Computed values

When MgVO3 [Cmcm] (biaxially strained by +1.6% in the (100) plane, cell otherwise fixed) is calculated with revTPSS, the maximum atom-resolved spin moment is 0.980 Bohr magnetons.
When FePtO3 [R-3] is calculated with HSE06 (remark: not the ground state), the maximum atom-resolved spin moment is 3.901 Bohr magnetons.
When 1T-vanadium diselenide [P-3m1] is calculated with HSE12s, the maximum atom-resolved spin moment is 1.792 Bohr magnetons.
When LiSrCuF6 [P312] (+2.25% uniaxial strain along [1-100]) is calculated with LDA, the maximum atom-resolved spin moment is 1.036 Bohr magnetons, the strain energy is 0.820 meV atom⁻¹ and the uniaxial stress σ (positive in tension) is 0.941 GPa.
We ran r2SCAN+SOC on SmYO2Br2 [Imma] ((001) in-plane biaxial strain of -1%) and found that its maximum atom-resolved spin moment is 4.813 Bohr magnetons and its maximum absolute m_orb over all atomic sites is 0.405 Bohr magnetons.
We ran PBEsol on ilmenite nickel titanate (uniaxial [1-100] strain of +3%) (remark: not the ground state) and found that its maximum atom-resolved spin moment is 1.507 Bohr magnetons, its strain energy is 5.974 meV atom⁻¹ and its uniaxial stress σ (positive in tension) is 6.562 GPa. Experiment gives unstrained NiTiO3 (R-3) an ordered moment of 2.25 μB (for Ni).
When CaMnF6 [R-3] (uniaxially strained by -4.5% along [0001], zero transverse strain) is calculated with PBEsol, the maximum atom-resolved spin moment is 2.477 Bohr magnetons, the strain energy is 3.903 meV atom⁻¹ and the uniaxial stress σ (positive in tension) is -1.897 GPa.
We ran HSE06 on GdSiO [C2/m] (uniaxially strained by +2% along [11-20], zero transverse strain) and found that its maximum atom-resolved spin moment is 6.938 Bohr magnetons, its strain energy is 4.497 meV atom⁻¹ and its uniaxial stress σ (positive in tension) is 3.981 GPa.
When CdMoF6 [R-3] is calculated with HSE06 (remark: doubtful: it relaxed to a cell whose proportions differ from the given one's by over 8%), the maximum atom-resolved spin moment is 1.289 Bohr magnetons.
We ran PBEsol+SOC on VF4 (vanadium tetrafluoride) [P2_1/c] and found that its maximum atom-resolved spin moment is 0.982 Bohr magnetons and its maximum absolute m_orb over all atomic sites is 0.029 Bohr magnetons.
We ran HISS on LaY5Mo2O12 [P1] and found that its maximum atom-resolved spin moment is 2.032 Bohr magnetons and its mixing energy relative to Y3MoO6 and La3MoO6 in the R-3 structure is 7.608 meV atom⁻¹.
We ran HSE06 on Co5Si [Amm2] and found that its maximum atom-resolved spin moment is 2.087 Bohr magnetons.
We ran BLYP on FeAuF6 [R-3] (biaxially strained by +1.6% in the (10-10) plane, cell otherwise fixed) and found that its maximum atom-resolved spin moment is 3.754 Bohr magnetons.
We ran MN15-L on FeTaO4 (iron(III) tantalate) [I-4m2] ((001) in-plane biaxial strain of -3.6%) and found that its maximum atom-resolved spin moment is 4.201 Bohr magnetons. Experiment gives unstrained FeTaO4 (P42/mnm) an ordered moment of 2.96 μB (for Fe, 77 K).
We ran SCAN0 on Sn2NiF6 [P-3] and found that its maximum atom-resolved spin moment is 1.830 Bohr magnetons.
We ran HISS on CaNi4O8 [R-3m] (uniaxial [0001] strain of -1%) and found that its maximum atom-resolved spin moment is 1.749 Bohr magnetons, its strain energy is 0.536 meV atom⁻¹ and its uniaxial stress σ (positive in tension) is -1.446 GPa.
When β-cobalt pyroarsenate is calculated with mBJ, the maximum atom-resolved spin moment is 2.831 Bohr magnetons.
We ran PBEsol+U on BaSrCrTaO6 [F-43m] (pressurized to 2 GPa) (remark: not the ground state) and found that its maximum atom-resolved spin moment is 2.693 Bohr magnetons.
When Mg3VO4 [P2/c] ((100) in-plane biaxial strain of -3.6%) is calculated with r2SCAN+SOC, the maximum atom-resolved spin moment is 2.463 Bohr magnetons and the maximum absolute m_orb over all atomic sites is 0.020 Bohr magnetons.
We ran r2SCANh on PdNiF6 [R-3] ([0001]–[11-20] shear strain: +0.75%) and found that its maximum atom-resolved spin moment is 1.781 Bohr magnetons.
We ran PBEsol+SOC on MnSbO2I [P2_1/m] (lattice fixed to that of CdSbO2I) and found that its maximum atom-resolved spin moment is 4.437 Bohr magnetons and its maximum absolute m_orb over all atomic sites is 0.003 Bohr magnetons.
We ran HISS on VSTe [P3m1] and found that its maximum atom-resolved spin moment is 1.772 Bohr magnetons.
We ran HSE06 on FeF4 (iron tetrafluoride) [Cmmm] (uniaxial [100] strain of +1.5%) (remark: not the ground state) and found that its maximum atom-resolved spin moment is 3.333 Bohr magnetons.
When CuSeO3 (copper selenite) [P-1] (pressurized to 4 GPa) is calculated with r2SCAN+D3(BJ) (remark: not the ground state), the maximum atom-resolved spin moment is 0.674 Bohr magnetons. Experiment gives CuSeO3 (monoclinic, P21/c) at ambient pressure an ordered moment of 0.73 μB (for Cu, 1.5 K, neutron diffraction).